Q: What does LDA give for alpha-Sn (Fd-3m)?
A: The bulk modulus is 46 GPa.
Experiment gives it a bulk modulus of 42.6 GPa (α (diamond cubic)).

Q: What does PBE give for Cd2SSe (No. 160) (R3m ordered phase, 12% dissimilar pairs)?
A: The density is 4.995 g/cm³, the mean distance to the nearest neighbour is 2.611 Å, the lattice constant a is 4.288 Å and the lattice constant c is 84.13 Å.

Task: estimate the LDA result for BiP6 (No. 12).
Answer: density of states within about 0.2 eV of the Fermi level 0.402 states/eV per atom

Task: estimate the LAK result for Sr2RuTaO6 (P4/mmm) (remark: doubtful: it includes the strain energy of another functional's geometry).
Answer: formation energy -2.81 eV/atom

Q: What does PBE give for Mo2WNb (No. 35) (uniaxial [100] strain of +1.5%)?
A: The lattice constant a is 3.240 Å, the lattice constant b is 4.512 Å, the lattice constant c is 9.027 Å, the density is 11.79 g/cm³, the mean distance to the nearest neighbour is 2.741 Å and the shortest distance from Nb to its first shell of neighbours is 2.778 Å.

Task: estimate the MACE-MPA-0 (machine-learned potential) result for NiPt3GeSi3 (No. 6).
Answer: bulk modulus 171 GPa

Q: What does PBE+U give for Nb2FePbO7 (No. 36)?
A: The volume is 15.0 Å³/atom.

Task: estimate the PBE+D3(BJ) result for ReSSe (No. 164) ((0001) plane strained biaxially by +1%).
Answer: volume 18.1 Å³/atom

Q: What does rev-vdW-DF2 give for Ge8S2Se5Te (No. 6) (uniaxial [100] strain of -1%)?
A: The longest distance from Te to its first shell of neighbours is 2.789 Å and the mean transverse strain is 0.325 %.

Task: estimate the PBEsol result for CSi2N4 (No. 11) (uniaxial [010] strain of +2%).
Answer: calculated smallest direct gap 2.061 eV

Task: estimate the rev-vdW-DF2 result for MoWV2S8 (No. 187) ((0001) plane strained biaxially by -0.75%).
Answer: density of states within about 0.4 eV of the Fermi level 0.333 states/eV per atom, spin polarisation near the Fermi level -13.39 %, largest spin moment on one atom 0.604 μB, energy relative to the unstrained cell 1.749 meV/atom and mean in-plane stress, positive in tension -1.907 GPa

Task: estimate the r2SCAN result for MnCr2Li6F18 (No. 164).
Answer: magnetic moment 0.26 μB/atom

Task: estimate the PBE result for ZrHf3C2N2 (No. 12) ((001) plane strained biaxially by -2.4%).
Answer: lattice constant a 10.55 Å, lattice constant b 3.183 Å, lattice constant c 5.718 Å, density 11.92 g/cm³, mean distance to the nearest neighbour 2.243 Å and shortest distance from Zr to its first shell of neighbours 2.285 Å

Task: estimate the PBE result for HfTi2Sr3O9 (No. 123).
Answer: formation energy -3.20 eV/atom

Task: estimate the MACE-MPA-0 (machine-learned potential) result for BiSnNi2 (No. 187).
Answer: formation energy -0.12 eV/atom

Task: estimate the PW91 result for Sc2MgSi2O8 (No. 165) (remark: doubtful: it includes the strain energy of another functional's geometry).
Answer: formation energy -3.01 eV/atom

Task: estimate the PBEsol result for Pd2GeSi (No. 26) (uniaxial [001] strain of -2%).
Answer: volume 15.1 Å³/atom

Task: estimate the PET-OMat-S (machine-learned potential) result for Pd3Ti3GeSi2 (No. 189).
Answer: lowest optical phonon at the zone centre (negative if imaginary) 90.15 cm⁻¹

Task: estimate the PBEsol result for SnSi4Ge5 (Cm).
Answer: volume 22.5 Å³/atom

Task: estimate the vdW-DF-C09 result for Ti3NbIrCu5 (Amm2) (at 8 GPa).
Answer: density of states within about 0.2 eV of the Fermi level 0.541 states/eV per atom

Q: What does PBEsol give for alpha-lead fluoride (No. 62)?
A: The lattice constant a is 6.392 Å, the lattice constant b is 3.857 Å, the lattice constant c is 7.644 Å, the density is 8.640 g/cm³, the mean distance to the nearest neighbour is 2.432 Å and the shortest distance from F to its first shell of neighbours is 2.424 Å.
When it is measured, a = 6.427, b = 3.891, c = 7.636 Å (diffraction, on the paper's own axes) and the density is 8.24 g/cm³ (α, orthorhombic).

Q: What does PET-OMAD-S (machine-learned potential) give for Ge9Si (No. 160)?
A: The volume is 22.5 Å³/atom.

Q: What does AM05 give for Ba2AgSb (Fm-3m) (+3.38% shear strain between [110] and [001]) (remark: without LO-TO splitting)?
A: The highest zone-center phonon is 100 cm-1.

Task: estimate the r2SCAN+rVV10 result for Ga3YTe4 (No. 97).
Answer: density of states within about 0.2 eV of the Fermi level 0.331 states/eV per atom

Q: What does revPBE give for rock-salt NaF (Fm-3m)?
A: The volume is 13.8 Å³/atom.
In experiments on it, the volume is 12.44 Å³/atom (303 K, diffraction).

Q: What does PBE0@PBE give for NbTaNa2O6 (No. 146) ((0001) plane strained biaxially by -0.75%)?
A: The calculated smallest direct gap is 6.993 eV.

Task: estimate the MACE-MPA-0 (machine-learned potential) result for AlInO3 (No. 221).
Answer: lowest optical phonon at the zone centre (negative if imaginary) -166.0 cm⁻¹

Task: estimate the GLLB-SC result for Bi2O2Se (I4/mmm).
Answer: electron effective mass 0.21 m_e
As measured, it has an electron mass of 0.14 m_e (body-centred tetragonal, single crystal, in the basal plane, 10 K, ARPES).

Q: What does MS2 give for SnGe2Sb2S6 (No. 160) (remark: doubtful: it includes the strain energy of another functional's geometry)?
A: The formation energy is -0.18 eV/atom.

Q: What does PBEsol give for L12 Pd3Mn?
A: The density of states within about 0.2 eV of the Fermi level is 0.968 states/eV per atom, the mean Fermi velocity is 3.352 10⁵ m/s, the spin polarisation near the Fermi level is -6.01 %, the largest spin moment on one atom is 3.852 μB, the shear modulus (Hill average) is 67.68 GPa and the Young's modulus (Hill average) is 180.9 GPa.
In the lab, Pd3Mn (tetragonal, I4/mmm) shows an ordered moment of 4.1 μB (for Mn, 77 K).

Q: What does LAK give for Hf5C2N3 (No. 166)?
A: The volume is 12.1 Å³/atom.

Q: What does MACE-MPA-0+D3(BJ) (machine-learned potential) give for SnIn2CdO6 (No. 164)?
A: The formation energy is -1.56 eV/atom.